Calculated properties

formula  symmetry  system  lab value  theory  remark  highest-frequency Γ mode without LO–TO splitting [cm⁻¹]
NbW₆  C2/m, #12  -  -  GFN1-xTB (tight binding)  without LO-TO splitting  255
ordered PtGe₀.₅Si₀.₅  Pmc2₁, #26  -  -  SevenNet-0 (machine-learned potential)  without LO-TO splitting  366
Cu3Au-type PtCu₃  -  in the unit cell of PtNi₃  -  PET-OMat-S (machine-learned potential)  without LO-TO splitting  255
copper(I) bromide (CuBr)  -  freestanding sheet  -  GGA-PBE  without LO-TO splitting  171
rocksalt scandium phosphide  -  -  -  PET-OMAD-S (machine-learned potential)  without LO-TO splitting  306
Ti₃Ge₂Si  P6₃/mmc, #194  -  -  PET-MAD-S 1.6 (machine-learned potential)  without LO-TO splitting  382
ordered Mg₀.₂₅Zn₀.₇₅O  P3m1, #156  +1% isotropic strain within the (0001) plane  -  GGA-PBE  without LO-TO splitting  561
scandium tantalate (ScTaO₄)  P1̄, #2  [100] axis strained uniaxially by +0.5%  -  GGA-PBEsol  without LO-TO splitting  789
ordered Ga₀.₇₅Al₀.₂₅As  I4̄2m, #121  +0.5% isotropic strain within the (100) plane  -  GGA-PBEsol  without LO-TO splitting  353
Nb4Al3C6  P63/mmc  -  -  MACE-MPA-0 (machine-learned potential)  without LO-TO splitting  823
ordered Ge₀.₁₂₅Si₀.₈₇₅  P4̄3m, #215  [111] axis strained uniaxially by +1%  -  GFN1-xTB (tight binding)  without LO-TO splitting  436
B1 strontium oxide  -  -  highest zone-centre phonon = 224 cm⁻¹  GGA-PBE  without LO-TO splitting  218
CdS  P63mc  on the lattice of CdSe  CdS (F-43m): highest zone-centre phonon = 246 cm⁻¹ (film, 4.1 nm, 100 K, in situ resonant Raman)  GGA-PBE  without LO-TO splitting  232
ordered Si₀.₅Ge₀.₅  R3̄m, #166  +2% isotropic strain within the (101̄0) plane  Si0.5Ge0.5 (diamond-type random alloy, Fd-3m): highest zone-centre phonon = 490 cm⁻¹ (film, 300 K, Raman scattering)  Tersoff (force field)  without LO-TO splitting  493
RuCoTiSi6  I4mm  -  -  PET-OMat-S (machine-learned potential)  without LO-TO splitting  404
ordered InTe₀.₅Se₀.₅  -  freestanding sheet  -  PW91  without LO-TO splitting  210